{"formula": "InAsSe3", "sg": "Cmc21", "xc": "r2SCAN+rVV10", "V/N [Å³ per atom]": 25}
{"formula": "HfTaGaC", "sg": "P6_3mc", "xc": "r2SCAN", "V/N [Å³ per atom]": 15}
{"formula": "Ca2CoGe2O7", "sg": "P-421m", "xc": "HSE06", "V/N [Å³ per atom]": 14}
{"formula": "Cu6GaO8", "sg": "Fm-3m", "xc": "r2SCAN", "V/N [Å³ per atom]": 12}
{"formula": "NaMg4Pd5", "sg": "P4/mmm", "xc": "r2SCAN", "V/N [Å³ per atom]": 16}
{"formula": "ThSnPo", "sg": "I4/mmm", "xc": "r2SCAN", "V/N [Å³ per atom]": 31}
{"formula": "HfVIr", "sg": "Cmcm", "xc": "r2SCAN", "V/N [Å³ per atom]": 16}
{"formula": "AuZn15Sn16Sb32", "sg": "P-4", "case": "no spin", "xc": "HSEsol", "V/N [Å³ per atom]": 31}
{"formula": "Zn2SeS", "sg": "P-4m2", "xc": "r2SCAN+rVV10", "V/N [Å³ per atom]": 21}
{"formula": "Ni5P2", "sg": "P63cm", "xc": "r2SCAN", "V/N [Å³ per atom]": 11}
{"formula": "Ag16Hg7Ge8NbO32", "sg": "P1", "xc": "r2SCAN", "V/N [Å³ per atom]": 15}
{"formula": "L12 Pd3Au", "sg": "Pm-3m", "xc": "OFR2", "V/N [Å³ per atom]": 15}
{"formula": "ZnSnSbAs", "sg": "Cc", "xc": "r2SCAN+rVV10", "V/N [Å³ per atom]": 28}
{"formula": "BaRh2B2", "sg": "I4/mmm", "xc": "r2SCANh", "V/N [Å³ per atom]": 17, "measured": "volume = 17.24 Å³/atom (diffraction)"}
{"formula": "Y4Pt3", "sg": "I-43d", "xc": "PBEsol", "V/N [Å³ per atom]": 23}
{"formula": "Ta2VSe2S4", "sg": "C2/m", "xc": "r2SCAN+rVV10", "V/N [Å³ per atom]": 21}
{"formula": "CoTi15S32", "sg": "R3m", "xc": "r2SCAN", "V/N [Å³ per atom]": 19}
{"formula": "AcVO3", "sg": "Imma", "xc": "r2SCAN+U", "V/N [Å³ per atom]": 13}
{"formula": "FeAlSi", "sg": "I4mm", "xc": "r2SCAN", "V/N [Å³ per atom]": 12}
{"formula": "Ta24W7Pt", "sg": "Fm-3m", "xc": "r2SCAN", "V/N [Å³ per atom]": 17}
{"formula": "alpha-Cd3TeO6", "xc": "r2SCAN+rVV10", "V/N [Å³ per atom]": 12}
{"formula": "HfPd5", "sg": "Cmmm", "xc": "r2SCAN", "V/N [Å³ per atom]": 16}
{"formula": "ordered Rb0.5Na0.5OH", "sg": "I4/mcm", "xc": "r2SCAN+rVV10", "V/N [Å³ per atom]": 13}
{"formula": "K4ZnAs2", "sg": "R-3m", "xc": "r2SCANh", "V/N [Å³ per atom]": 36, "measured": "volume = 36.67 Å³/atom (293 K, diffraction)"}
{"formula": "CuZnGaS3", "sg": "I-42d", "xc": "r2SCAN+rVV10", "V/N [Å³ per atom]": 19}
{"formula": "AgIn2SbTe2", "sg": "I-4m2", "xc": "r2SCAN", "V/N [Å³ per atom]": 34}
{"formula": "Magnéli phase Ti6O11", "xc": "r2SCAN", "V/N [Å³ per atom]": 11, "measured": "volume = 10.52 Å³/atom (diffraction)"}
{"formula": "Ag2Ga2Al7BS16", "sg": "C2", "xc": "HSE06", "V/N [Å³ per atom]": 21}
{"formula": "Ag2GeSeS2", "sg": "Cmc21", "xc": "HSE06+D3", "V/N [Å³ per atom]": 23}
{"formula": "Ba2PdCu", "sg": "R3m", "xc": "r2SCAN", "V/N [Å³ per atom]": 37}
{"formula": "Mg2Al2Se5", "sg": "P-3m1", "xc": "r2SCAN+rVV10", "V/N [Å³ per atom]": 23}
{"formula": "AgMg2AlSe4", "sg": "Pmn2_1", "xc": "r2SCAN", "V/N [Å³ per atom]": 26}